At the PBEsol+SOC level, the (111) surface of Ti6Al2C [Fm-3m, #225] (t_film = 4.7 Å) shows a net magnetic moment of 0.6 μB/atom.
At the DFT (PBEsol) level, the (010) surface of NdSBr [P21/c, #14] (t_film = 10.5 Å) shows a net magnetic moment of 1.0 μB/atom.
According to HISS, V2CdCl6 [C2/m, #12] (remark: not the ground state) has a net magnetic moment of 0.7 μB/atom.
According to r2SCAN meta-GGA, the (010) surface of LaCrSe3 [Pnma, #62] (t_film = 3.9 Å) has a net magnetic moment of 0.6 μB/atom.
According to rev-vdW-DF2, Mn2VCo6Ge3 [Immm, #71] has a net magnetic moment of 1.1 μB/atom.
At the optB86b-vdW level, a nanosheet of Li2IrCl6 [R-3, #148] (2L) (remark: doubtful: the smearing may have much effect on the result) shows a net magnetic moment of 0.1 μB/atom.
At the r²SCAN+rVV10 level, Ir8Rh2Co [C2/m, #12] shows a net magnetic moment of 0.2 μB/atom.
At the DFT-LDA level, TiCl2I [Cmcm, #63] (remark: doubtful: the cell's symmetry or starting geometry may have kept it from a lower structure) shows a net magnetic moment of 0.0 μB/atom.
At the r2SCAN meta-GGA level, SrRuTeO6 [P312, #149] shows a net magnetic moment of 0.2 μB/atom.
At the r2SCAN meta-GGA level, the (11-20) surface of MoRu2Co [P-6m2, #187] (t_film = 6.7 Å) shows a net magnetic moment of 0.6 μB/atom.
As measured, MnFeNiGa (F-43m) has a saturation moment per atom of 0.8625 μB (5 K, SQUID magnetometry). According to DFT (PBEsol), MnFeNiGa [F-43m, #216] has a net magnetic moment of 1.0 μB/atom.
At the HSE06 hybrid DFT level, the (110) surface of Co3PdNi2 [P4/mmm] (3.5 Å film) (remark: doubtful: the cells may be in different spin or electronic states, so their differences needn't come from the stated change) shows a net magnetic moment of 1.4 μB/atom.
At the r2SCAN meta-GGA level, the (101) surface of Cr2CoB2 [P4/mbm, #127] (t_film = 9.1 Å) shows a net magnetic moment of 1.0 μB/atom.
At the DFT (PBEsol) level, the (0001) surface of TiCo3 [R-3m, #166] (t_film = 6.1 Å) shows a net magnetic moment of 0.7 μB/atom.
At the vdW-DF-C09 level, the (11-20) surface of CoPdNi2 [P-6m2, #187] (t_film = 5.1 Å) shows a net magnetic moment of 0.9 μB/atom.
According to DFT (PBEsol), RbKMoCl4Br2 [C2, #5] has a net magnetic moment of 0.2 μB/atom.